Simulation summary

Q: What does DFT (r2SCAN) give for Hf6Ge [Cm, No. 8]?
A: The volume is 21.1 Å³/atom.

Q: What does r2SCAN+rVV10 give for Ti2SnO6 [Pca21, No. 29]?
A: The calculated band gap is 2.90 eV.

Task: estimate the DFT (r2SCAN) result for TiCu3Si3 [P4/nmm, No. 129].
Answer: formation energy -0.20 eV/atom

Q: What does DFT (r2SCAN) give for the (010) surface of Hf3Se [Cmcm]?
A: The work function is 3.88 eV.

Task: estimate the DFT (r2SCAN) result for FeAl2Ge [P4/nmm, No. 129] (no spin).
Answer: calculated band gap 0.00 eV

Task: estimate the r2SCAN+rVV10 result for Pt2TeSe4 [C2/m, No. 12].
Answer: formation energy -0.35 eV/atom

Q: What does DFT (r2SCAN) give for Mg3MnNi3Rh [R-3m, No. 166]?
A: The net magnetic moment is 0.61 μB/atom.

Task: estimate the DFT (r2SCAN) result for the (201) surface of platinum dinitride (PtN2) [Pa-3, No. 205] (remark: perhaps lowered by a distortion).
Answer: surface energy 1.98 J/m2

Q: What does DFT (PBEsol) give for LiNbFeGa [F-43m, No. 216]?
A: The volume is 12.8 Å³/atom.

Task: estimate the DFT (r2SCAN) result for Nd2Tb4O8(O2) [P2/m].
Answer: density 7.97 g/cm³ and energy above competing phases 43 meV/atom

As measured, Cu3AsS4 (I-42m) has a band gap of 1.2 eV.
Q: What does hybrid DFT (HSE06) give for Cu3AsS4 [I-42m]?
A: The calculated band gap is 0.74 eV.

Task: estimate the r2SCAN+U result for Ni2MnGeO6 [R-3, No. 148].
Answer: largest atomic moment 2.57 μB, magnetisation 0.00 T and lead of parallel spins over the best other order -44 meV per magnetic atom

Task: estimate the r2SCAN+rVV10 result for NiCoMoS4 [C2].
Answer: volume 15.6 Å³/atom

Q: What does r2SCAN+U+rVV10 give for Ba8CaCdSc2Ru2Mo2O24 [Pmm2, No. 25]?
A: The net magnetic moment is 0.00 μB/atom.

Task: estimate the r2SCAN+rVV10 result for TiCu4As2P2 [R-3m, No. 166].
Answer: formation energy -0.30 eV/atom

Q: What does r2SCAN+U give for nickel(II) tellurite (NiTeO3) [P63, No. 173]?
A: The formation energy is -1.19 eV/atom.